formula & symmetry & case & functional & remark & result & experiment \\
\hline
CoCuPd8 & Cmmm & - & r2SCAN+rVV10 & - & atomic volume 14.1 Å3/atom & - \\
Al3P2Sb & P-4m2 & - & r²SCAN & doubtful & c-axis κ_lat at 300 K 12.89 W/m·K & - \\
IrPt2Fe & Pmmm & - & PET-OMat-S (machine-learned potential) & not the ground state & atomic volume 14.6 Å3/atom & - \\
Co2PdAl3 & P4/mmm & - & MACE-MPA-0 (machine-learned potential) & - & elastic tensor component C44 104.1 GPa; Poisson's ratio (Voigt–Reuss–Hill average) 0.306; longitudinal acoustic velocity (polycrystalline average) 6.489 km s⁻¹; transverse sound velocity vt of the polycrystalline aggregate 3.431 km s⁻¹; θD^el 492.2 K & - \\
ordered MgS0.25Se0.75 & Pm-3m & at 12 GPa & GLLB-SC & - & computed band-gap energy 4.23 eV & - \\
ZrCo2P2 & P-3m1 & at 3 GPa & HSE & - & lowest optical phonon frequency at Γ (imaginary shown as negative) 186.6 cm^-1 & - \\
NiFe2ZnN & P4/mmm & - & r2SCAN+SOC & - & total magnetic moment per atom 1.01 μB per atom & - \\
rhombohedral selenium & R-3 & at 8 GPa & PET-MAD-S 1.6+D3(BJ) (machine-learned potential) & without LO-TO splitting & highest Γ-point phonon frequency 235 cm^-1 & Se (trigonal, P3121) at ambient pressure: highest zone-centre phonon 237 cm⁻¹ (A1 mode, Raman scattering) \\
SnCd6S3Te4 & Imm2 & - & GGA-PBEsol & - & E_f -0.35 eV atom⁻¹ & - \\
Pb3SnSeTe3 & P4/mmm & - & GFN1-xTB (tight binding) & - & bulk modulus B0 98 GPa & - \\
Bi2Te3-type diindium tritelluride & R-3m & -1.2% uniaxial strain along [0001] & HSEsol & - & electronic density of states near the Fermi level (within about 0.2 eV) 0.175 states/eV per atom & - \\
Si5C3Ge2 & I-4m2 & +1.6% biaxial strain in the (001) plane & r2SCAN-L & doubtful & E(ε) − E(0) 3.750 meV/atom & - \\
HfTa2Cu & P4/mmm & - & r²SCAN & - & atomic volume 17.4 Å3/atom & - \\
ScCd3AlO6 & R3m & at 4 GPa & HSE & - & computed band-gap energy 2.17 eV & - \\
PdSi2 & I4/mcm & on the lattice of CoSi2 & SevenNet-0 (machine-learned potential) & without LO-TO splitting & highest Γ-point phonon frequency 575 cm^-1 & - \\
CaZrHf2O7 & C2 & - & HSE06+BSE & - & binding energy E_bind of the lowest momentum-direct exciton 0.940 eV; lowest dipole-allowed exciton energy 5.404 eV; refractive index n at 589 nm with electron-hole interaction 2.019 & - \\
NiAs-type SnCu & - & +1.5% shear strain between [0001] and [11-20] & optB88-vdW & - & lowest optical phonon frequency at Γ (imaginary shown as negative) 92.26 cm^-1 & - \\
TaTi3C2 & Pm & - & PET-OMat-S (machine-learned potential) & - & lowest optical phonon frequency at Γ (imaginary shown as negative) 155.2 cm^-1 & - \\
L10 MnPd & P4/mmm & - & SCAN & - & total magnetic moment per atom 0.00 μB per atom & - \\
Ga2AlP2As & P-3m1 & at 4.5 GPa & GGA-PBEsol & - & lowest optical phonon frequency at Γ (imaginary shown as negative) 87.14 cm^-1 & - \\
CaHe2TiF6 & Fm-3m & - & r2SCAN+D3(BJ) & - & E_f -3.13 eV atom⁻¹ & - \\
TaNi6In & P4/mmm & - & BEEF-vdW & - & atomic volume 12.9 Å3/atom & - \\
3R-silver aluminum oxide & - & at 1.5 GPa & DFT-LDA & - & atomic volume 10.6 Å3/atom & AgAlO2 (P63/mmc) at ambient pressure: volume 11.09 Å³/atom (diffraction) \\
Ti2VBi & P4/mmm & - & GGA-PBEsol & - & elastic tensor component C13 82.15 GPa; elastic tensor component C33 216.1 GPa; elastic tensor component C44 45.66 GPa; Poisson's ratio (Voigt–Reuss–Hill average) 0.314; longitudinal acoustic velocity (polycrystalline average) 4.812 km s⁻¹; transverse sound velocity vt of the polycrystalline aggregate 2.504 km s⁻¹ & - \\